Computed values

Calculations on In2B3As2Sb3 [No. 160] with SevenNet-0 (machine-learned potential) yield a heat of formation of 0.23 eV atom⁻¹.
With r2SCAN, we obtain for MnCo2CuN [No. 123] (remark: without LO-TO splitting) a highest-frequency Γ mode without LO–TO splitting of 710 cm-1.
With HSE06, we obtain for GeSi3C3Sn [Cm] an average volume per atom of 13.8 Å3/atom.
With Stillinger-Weber (force field), we obtain for zinc-blende HgSe [No. 216] (ε_biax = -3% in the (111) plane) an average volume per atom of 27.2 Å3/atom. Experimentally, unstrained HgSe (F-43m) has a volume of 27.98 Å³/atom (diffraction).